Calculated properties

When monoclinic HfGe3Si2N8 in C2 is calculated with PBEsol, the average Hf-site bond length (4 nearest neighbors) is 2.021 Å.
We ran PBEsol on orthorhombic iron nickel boride FeNi3B2 in Fmm2 (-0.75% biaxial strain in the (100) plane) and found that its DOS within ~0.2 eV of EF is 0.799 states/eV per atom, its spin polarization P close to the Fermi level is -31.23 % and its highest spin moment of any atom is 1.924 Bohr magnetons.
When rhombohedral CuSbOSe in R3m is calculated with HSE06, the calculated min. direct gap is 1.886 eV.
We ran PBE on hexagonal Ti3SeS2 in P-6m2 (+1% uniaxial strain along [0001]) (remark: doubtful) and found that its DOS within ~0.2 eV of EF is 0.217 states/eV per atom.
We ran PBEsol on tetragonal Zr2NS in P4/mmm and found that its DOS within ~0.2 eV of EF is 0.543 states/eV per atom and its Fermi velocity averaged over the Fermi surface is 7.851 10⁵ m/s.
We ran PBE+D3(BJ) on tetragonal LiAlSi2N4 in I-4 and found that its atomic volume is 9.7 Å^3/atom.
We ran MACE-MPA-0 (machine-learned potential) on AgAl3 in Cmmm and found that its atomic volume is 16.7 Å^3/atom.
We ran PET-MAD-S 1.6 (machine-learned potential) on δ-niobium(III) nitride (on the lattice of HfN) and found that its B0 is 182 GPa. As measured, NbN (Fm-3m) has a bulk modulus of 319 GPa (on a polycrystal).
We ran LDA on rhombohedral Na3LiCl3I in R3m (+2% biaxial strain in the (0001) plane) and found that its strain energy is 2.554 meV atom⁻¹ and its average in-plane normal stress (+ tensile, − compressive) is 0.907 GPa.
When ε-Ag3Sn in Pmmn (+1.5% biaxial strain in the (001) plane) is calculated with PBE, the maximum first-shell Sn–neighbour separation r_max is 3.090 Å and the perpendicular strain ε⊥ along the (001) normal is -1.712 %.
When tetragonal lead hafnium tin oxide Pb2HfSnO6 in P4/mmm is calculated with PBEsol, the D_calc is 9.754 g/cc, the mean nearest-neighbour distance is 2.205 Å, the lattice parameter along the a axis is 4.110 Å, the lattice parameter c is 8.141 Å and the average Pb-site bond length (12 nearest neighbors) is 2.897 Å.
We ran optB88-vdW on Fe3CoPdNi in P4mm and found that its DOS within ~0.2 eV of EF is 1.109 states/eV per atom, its spin polarization P close to the Fermi level is -73.42 % and its highest spin moment of any atom is 2.936 Bohr magnetons.